Calculated properties

r²SCAN run on Y4Fe3C3 [Pm-3n] finished: net magnetic moment μ = 0.00 Bohr magnetons per atom
a study of an altermagnet's splitting in HSE06 (with r²SCAN+U's k-mesh correction) run on MnO₂ (manganese dioxide) [Pbcn, orthorhombic] (remark: from a coarse k-mesh) finished: average altermagnetic splitting ⟨ΔE⟩ from HSE06 = 0.057 eV
r²SCAN+rVV10 run on SrMgSnF₆ (strontium magnesium tin fluoride) [Cmc2₁, orthorhombic] finished: computed E_g (direct) = 3.45 eV
GGA-PBE run on CuSe₃Br [Pmna, orthorhombic] finished: computed E_g (direct) = 1.28 eV
r²SCAN+U run on K₃TiCl₂F₄ [P4/mmm, tetragonal] finished: V/N = 21.3 Å3/atom
r²SCAN+rVV10 run on NiB₂O₄ (nickel metaborate) [C2/c, monoclinic] finished: maximum local magnetic moment = 1.66 μ_B, saturation magnetization = 0.00 T, energetic preference for ferromagnetism over the lowest-lying alternative ordering = -11 meV per magnetic atom
r²SCAN+rVV10 run on BiIrSe (bismuth iridium selenide) [R3, rhombohedral] finished: V/N = 21.1 Å3/atom
r²SCAN run on IrGe3P3 [Cm] finished: formation energy from the elements = -0.36 eV atom⁻¹
r²SCAN+rVV10 run on PtBTe₃ [R3̄, rhombohedral] finished: formation energy from the elements = -0.23 eV atom⁻¹
r²SCAN+rVV10 run on GdBiI₆ (gadolinium bismuth iodide) [R3, rhombohedral] finished: computed electronic band gap = 2.58 eV
r²SCAN run on NaAlB₂O₅ [Cc, monoclinic] finished: modulus of rigidity = 15 GPa, modulus of elasticity in tension = 40 GPa
r²SCAN run on KMnGe (potassium manganese germanide) [P4/nmm, tetragonal] finished: energy above the convex hull of competing phases = 10 meV per atom, DOS at the Fermi level = 0.28 per eV per atom
r²SCAN run on La₂(CN₂)₃ [C2/m, monoclinic] finished: ε_inf = 4.20, lowest optical phonon frequency ω_opt(Γ) = 77 1/cm, highest zone-centre phonon wavenumber with the longitudinal-optical (LO) correction = 2223 1/cm
r²SCAN run on YHfTaO₆ (yttrium hafnium tantalum oxide) [Cc, monoclinic] finished: D_calc = 8.14 g/cm^3, energy above the convex hull of competing phases = 43 meV per atom, cohesive energy per atom = 7.54 eV atom⁻¹
r²SCAN run on Na₂Ag₂Ge (sodium silver germanide) [Fdd2, orthorhombic] finished: V/N = 23.1 Å3/atom
GGA-PBEsol run on tetragonal potassium azide finished: D_calc = 2.08 g/cm^3 [experiment: density 2.038 g/cm³]
r²SCAN+U run on CaMnCl₄ (calcium manganese chloride) [I4₁/a, tetragonal] finished: D_calc = 2.69 g/cm^3, energy above the convex hull of competing phases = 37 meV per atom
r²SCAN+rVV10 run on CsPb2InO6 [Cmcm] finished: V/N = 20.3 Å3/atom
r²SCAN run on inverse perovskite La₃InN finished: modulus of rigidity = 45 GPa, modulus of elasticity in tension = 112 GPa
GGA-PBE run on GdMgTl [P63/mmc] finished: computed electronic band gap = 0.00 eV
r²SCAN run on intermetallic SrNiIr [Imma, orthorhombic] finished: maximum local magnetic moment = 0.30 μ_B, saturation magnetization = 0.07 T, magnitude of the spin polarization at the Fermi level = 4 %, energetic preference for ferromagnetism over the lowest-lying alternative ordering = 6 meV per magnetic atom
r²SCAN+rVV10 run on zircon-type tantalum borate finished: V/N = 8.8 Å3/atom [experiment: volume 8.82 Å³/atom (diffraction)]
r²SCAN run on BeSb2 [C2221] finished: D_calc = 4.93 g/cm^3, energy above the convex hull of competing phases = 51 meV per atom, cohesive energy per atom = 2.92 eV atom⁻¹
GGA-PBE run on Pt2B [P-3m1] finished: computed electronic band gap = 0.00 eV
r²SCAN run on SrFeSi (strontium iron silicide) [P4/nmm, tetragonal] finished: net magnetic moment μ = 0.00 Bohr magnetons per atom
r²SCAN run on SrPd₂AuSi₂ (strontium palladium gold silicide) [Cmmm, orthorhombic] finished: D_calc = 8.37 g/cm^3, energy above the convex hull of competing phases = 127 meV per atom, DOS at the Fermi level = 0.49 per eV per atom
r²SCAN run on CsAgTe (cesium silver telluride) [Pnma, orthorhombic] finished: ε_elec from r2SCAN = 4.10
GGA-PBE run on KBeAlF₆ (potassium beryllium aluminum fluoride) [F4̄3m, cubic] finished: D_calc = 3.13 g/cm^3, energy above the convex hull of competing phases = 215 meV per atom, cohesive energy per atom = 4.77 eV atom⁻¹
r²SCAN run on ZnCl₂ (zinc chloride) [Pbcn, orthorhombic] finished: V/N = 20.2 Å3/atom [experiment: ZnCl2 (P21/c): volume 25.33 Å³/atom (diffraction)]
r²SCAN+U run on FeTiO3 [P-1] finished: V/N = 10.7 Å3/atom [experiment: FeTiO3 (R-3): volume 10.53 Å³/atom (diffraction)]
r²SCAN+rVV10 run on NiAs-type titanium arsenide finished: D_calc = 5.84 g/cm^3, energy above the convex hull of competing phases = 10 meV per atom, cohesive energy per atom = 5.06 eV atom⁻¹, DOS at the Fermi level = 0.79 per eV per atom
r²SCAN+D4 run on Sb₂Te₃ (antimony telluride) [C2/c, monoclinic] finished: formation energy from the elements = 0.01 eV atom⁻¹ [experiment: Sb2Te3 (rhombohedral, R-3m): formation enthalpy -56.5 kJ/mol (298 K)]